Computed values

formula	symmetry	system	experimental value	theory	remark	result
CaYAuSn	F4̄3m	-	-	HSE06	-	electronic density of states near the Fermi level (within about 0.2 eV) 0.286 states/eV per atom; mean magnitude of the group velocity on the Fermi surface 5.752 10⁵ m/s
Mg₂Ag₂In	P4/mbm	-	-	r2SCAN+D3(BJ)-ATM	doubtful	electronic density of states near the Fermi level (within about 0.4 eV) 0.248 states/eV per atom
Ir₂CoAl(112̄0) slab	P3m1	slab thickness = 5.4 Å	-	r2SCAN	-	net magnetic moment μ 0.56 μB/atom
Pd5Ag2Te	I4mm	Se substituting for Te, 1 in 4	-	HISS	-	electronic density of states near the Fermi level (within about 0.4 eV) 0.259 states/eV per atom
ordered Mg₀.₅Zn₀.₂₅Cd₀.₂₅S₀.₇₅Se₀.₂₅	P4/mmm	-	-	HSEsol	-	calculated energy band gap 0.00 eV
Au₃Sb₂	Ibam	-	-	r2SCAN	-	electronic density of states near the Fermi level (within about 0.4 eV) 0.398 states/eV per atom
LaAuAs(112̄0) slab	P6₃/mmc	slab thickness = 4.4 Å	-	N12	doubtful: it includes the strain energy of another functional's geometry	surface energy γ 0.80 J m⁻²
lithium tungstate	R3̄	-	refractive index 1.658 (powder, at 589 nm, in the basal plane, grain immersion)	r2SCAN	-	direction-averaged optical dielectric constant 2.697; mean long-wavelength refractive index 1.642; birefringence (n_e − n_o) 0.002
LiRhSe₂(101̄0) slab	P3̄m1	slab thickness = 13.0 Å	-	r2SCAN	-	nearest-neighbor distance averaged over all atoms 2.517 Å; distance between the top and bottom atomic planes of the slab 11.74 Å; shortest nearest-neighbor distance 2.390 Å
Ca2Ag	I4/mmm	(100) surface, 9.2 Å film	-	HSE06	doubtful: it includes the strain energy of another functional's geometry	surface energy γ 0.67 J m⁻²
Rb₂PdO₂(010) slab	Cmc2₁	slab thickness = 11.2 Å	-	r2SCAN	-	ionization potential (IP) 1.90 eV
ScMoO₂	R3̄m	-	-	r2SCAN	doubtful: it includes the strain energy of another functional's geometry	enthalpy of formation -2.32 eV/atom